Computed values

Crystal  Symmetry  Case  Method  Remark  Result  expt.
MoWS3Se  P3m1, trigonal  under biaxial strain of -1% in the (0001) plane  GW (G0W0@PBEsol)  -  computed minimum direct band gap 2.267 eV  -
ordered Ge0.75Si0.25  P3m1, trigonal  -  LDA+SOC  -  computed band gap 0.00 eV  -
ZrSiC2  P3m1, trigonal  -  PBE0@PBE  -  computed minimum direct band gap 2.603 eV  -
Sc2SeTe2  R3m, rhombohedral  -  MACE-MPA-0+D3(BJ) (machine-learned potential)  -  modulus of rigidity (Hill average) 21.34 GPa; modulus of elasticity (Hill average) 50.83 GPa; C11 77.29 GPa; C12 11.55 GPa; C13 6.00 GPa; C33 51.00 GPa  -
fcc Co  -  -  PBEsol  -  near-Fermi-level density of states (DOS, window half-width ≈ 0.2 eV) 1.138 states/eV per atom; average Fermi velocity 3.769 10⁵ m/s; electron spin polarization in an energy window around EF -74.11 %; modulus of rigidity (Hill average) 115.2 GPa; modulus of elasticity (Hill average) 298.1 GPa; C11 332.1 GPa  Young's modulus = 199.7 GPa (β (fcc), 298 K), C11 = 225 GPa (298 K); Co (P63/mmc): shear modulus = 75 GPa
La2ScAlO6  P4/mmm  on the lattice of La2FeAlO6  PBE  -  mean nearest-neighbour distance 2.035 Å; Sc-site bond length averaged over the 6 nearest neighbours 1.955 Å  -
hexagonal CdTe  -  under biaxial strain of +3% in the (0001) plane  revPBE  -  hole conductivity effective mass (directional harmonic mean) 0.145 m_0; ΔE vs. the undeformed cell 12.32 meV per atom; average in-plane stress (σxx + σyy)/2 (tensile > 0) 1.701 GPa  unstrained CdTe (zincblende, F-43m): hole mass = 0.66 m_e (77 K)
GaInSSe  -  atomically thin sheet  PBEsol  -  average in-plane Young's modulus of the sheet 62.12 N/m  -
HfZrSr2O6  Amm2, orthorhombic  -  HSE06@PBE  -  computed band gap 5.46 eV  -
Cd3Sn2Se4Te  I4mm, tetragonal  using the Sn2Ge3Se4Te cell parameters  PBE  -  computed band gap 0.00 eV  -
Mg2SiCO6  R32, rhombohedral  -  PBE  -  computed band gap 4.23 eV  -
Ga3AlAs3Bi  Pm, monoclinic  -  PET-OMat-S (machine-learned potential)  -  modulus of rigidity (Hill average) 31.70 GPa; modulus of elasticity (Hill average) 78.85 GPa; Poisson's ratio (Hill) 0.244; longitudinal sound velocity vl (polycrystalline) 4.188 km/s; S-wave velocity of the polycrystalline material 2.438 km/s; ΘD (elastic) 271.6 K  -
PtTe2  -  sheet  PET-MAD-S 1.6+D3(BJ) (machine-learned potential)  -  lowest q = 0 optical phonon frequency ν_opt (minus sign if imaginary) 115.8 cm⁻¹  -
NiFe7  P-6m2, hexagonal  -3% strain along [0001], no Poisson relaxation  PBEsol  -  computed band gap 0.00 eV  -
SnCSi2O8  C2, monoclinic  under biaxial strain of -1.5% in the (010) plane  PBE  -  average volume per atom 12.5 A^3/atom  -
Ta2HfS5Se  P3m1, trigonal  -  PBE+D3(BJ)  -  near-Fermi-level density of states (DOS, window half-width ≈ 0.2 eV) 0.435 states/eV per atom  -
Cu2CdSnO4  C2/m  -1.2% biaxial strain in the (100) plane  PBEsol  -  average volume per atom 13.7 A^3/atom  -
ReMoTe4  P-6m2, hexagonal  at 2 GPa  PBE  -  near-Fermi-level density of states (DOS, window half-width ≈ 0.2 eV) 0.556 states/eV per atom; electron spin polarization in an energy window around EF 30.12 %  -
ordered InP0.25Sb0.75  Pmm2, orthorhombic  -  PET-MAD-S 1.6 (machine-learned potential)  -  average volume per atom 32.4 A^3/atom  -
InAs  -  uniaxial strain ∥ [001]: -1%  PBE+D3(BJ)+SOC  -  average volume per atom 29.0 A^3/atom  unstrained InAs (F-43m): volume = 27.79 Å³/atom (diffraction)
Ti2SeS  Imm2  -  PBE  -  average volume per atom 16.1 A^3/atom  -
Nb2Ge3C5  R3m, rhombohedral  -  AM05  doubtful: it includes the strain energy of another functional's geometry  enthalpy of formation 0.43 eV/atom  -
Y2In3AlN6  Cm  -  PBEsol  doubtful  hole conductivity effective mass (directional harmonic mean) 0.705 m_0  -
ordered Ge0.5Si0.5P  Cm, monoclinic  -  PBEsol  -  lattice constant a 6.515 Å; unit-cell parameter b 3.453 Å; c 6.535 Å; mass per unit volume 4.079 g cm⁻³; mean nearest-neighbour distance 2.345 Å; cell angle beta (conventional cell) 115.7 °  -